According to MACE-MPA-0+D3(BJ) (machine-learned potential), ordered GaTe0.375Se0.375S0.25 [P3m1, no. 156] has an elastic constant C44 of 13.57 GPa.

According to EAM (force field), TaCu [P4/nmm, no. 129] (remark: doubtful: it relaxed to a cell whose proportions differ from the given one's by over 8%) has an elastic constant C44 of 70.45 GPa and a Poisson's ratio (Hill average) of 0.376.

At the PET-MAD-S 1.6 (machine-learned potential) level, Zn5HgSe2Te4 [P3m1] shows an elastic constant C44 of 19.10 GPa, a Poisson's ratio (Hill average) of 0.297, a longitudinal speed of sound in a polycrystal of 3.614 km/s, a transverse speed of sound in a polycrystal of 1.941 km/s and an elastic Debye temperature of 213.3 K.

At the PET-OMAD-S (machine-learned potential) level, Mg2CdPAs [P3m1] shows an elastic constant C44 of 26.09 GPa.

According to MACE-MPA-0 (machine-learned potential), ZrSiO4 (zirconium orthosilicate) [I-4m2, no. 119] has an elastic constant C44 of 62.05 GPa, a Poisson's ratio (Hill average) of 0.343, a longitudinal speed of sound in a polycrystal of 7.937 km/s, a transverse speed of sound in a polycrystal of 3.877 km/s and an elastic Debye temperature of 569.4 K. Experiment gives ZrSiO4 (I41/amd) a Debye temperature of 718 K (single crystal, from elastic constants, mean sound speed from measured single-crystal elastic constants). Experiment gives ZrSiO4 (metamict zircon) a transverse speed of sound of 4.086 km/s (298 K, metamict, Hill average of single-crystal constants, ultrasonic pulse). Experiment gives ZrSiO4 (phase not stated) a Poisson's ratio of 0.25 (298 K). Experiment gives ZrSiO4 (zircon, metamict) a longitudinal speed of sound of 8.308 km/s (single crystal, 298 K, metamict (radiation-damaged), Hill average from single-crystal elastic constants, ultrasonic pulse).

At the SevenNet-0 (machine-learned potential) level, HoPtBi [P4_2/mmc, no. 131] shows an elastic constant C44 of 16.44 GPa, a Poisson's ratio (Hill average) of 0.393, a longitudinal speed of sound in a polycrystal of 3.133 km/s, a transverse speed of sound in a polycrystal of 1.313 km/s and an elastic Debye temperature of 149.4 K.

According to PET-OMat-S (machine-learned potential), Mo3RuPt2Si3 [P3m1] has an elastic constant C44 of 21.86 GPa.

According to PET-OMat-S (machine-learned potential), In2AlP2Sb [I4mm] has an elastic constant C44 of 20.95 GPa.

According to PET-OMAD-S (machine-learned potential), PtPbSeTe [P4/mmm, no. 123] has an elastic constant C44 of 6.99 GPa and a Poisson's ratio (Hill average) of 0.361.

At the LDA level, Bi2SbTe3 [P3m1, no. 156] shows an elastic constant C44 of 38.61 GPa.

According to SevenNet-0 (machine-learned potential), Sr2ZrMnO6 [P4/mmm, no. 123] (remark: not the ground state) has an elastic constant C44 of 64.60 GPa.

According to PET-OMat-S (machine-learned potential), TaNiAl2 [I4/mmm] has an elastic constant C44 of 33.09 GPa, a Poisson's ratio (Hill average) of 0.407, a longitudinal speed of sound in a polycrystal of 4.627 km/s, a transverse speed of sound in a polycrystal of 1.829 km/s and an elastic Debye temperature of 251.1 K.